Simulation summary

When RbBe2F5 [C2] (+3% shear strain between [010] and [100]) is calculated with PBEsol0, the calculated energy gap is 10.29 eV.
We ran SCAN+rVV10 on cubic ZnCuCdAu [#216] and found that its DOS near EF (about ±0.2 eV) is 0.239 states/eV per atom and its average Fermi velocity is 14.08 10⁵ m/s.
When tetragonal CoRhYP2 [#119] is calculated with PBEsol+SOC (remark: not the ground state), the DOS near EF (about ±0.2 eV) is 0.553 states/eV per atom, the largest single-site spin moment (m_max) is 0.716 μ_B and the largest magnitude of the atomic orbital moment μL is 0.043 μ_B.
We ran PBEsol on MgCdZn4Te6 [P3m1] and found that its elastic stiffness constant C13 is 27.35 GPa, its elastic stiffness constant C33 is 88.46 GPa, its elastic stiffness constant C44 is 14.66 GPa, its VRH Poisson's ratio is 0.320, its polycrystalline longitudinal elastic wave velocity vl is 3.591 km s⁻¹ and its transverse acoustic velocity vT in polycrystalline form is 1.846 km s⁻¹.
We ran LDA on monoclinic AuCrTe4 [#10] (remark: not the ground state) and found that its magnetization M is 0.48 μB per atom.
We ran MACE-MPA-0 (machine-learned potential) on orthorhombic TiZrAl4O10 [#38] and found that its bulk modulus K is 163 GPa.
When monoclinic In2TeS4 [#12] is calculated with LDA, the volume is 24.0 A^3/atom.
We ran r2SCAN on tetragonal LaOBr [#129] and found that its calculated minimum direct band gap is 4.329 eV. In experiments on it, the band gap is 5.35 eV (powder, diffuse reflectance).
When orthorhombic PtHfGe [#62] is calculated with PBEsol, the volume is 16.5 A^3/atom.
We ran PBEsol on rhombohedral WZr2C2 [#160] and found that its formation energy is -0.60 eV per atom.
When orthorhombic Zn6SeSTe4 [#23] (ε_biax = -2.4% in the (010) plane) is calculated with HSE06, the volume is 23.1 A^3/atom.
We ran PBEsol on rhombohedral SnMnO3 [#148] (at the lattice parameters of MgSnO3) (remark: without LO-TO splitting) and found that its ω_max(Γ) is 606 cm^-1.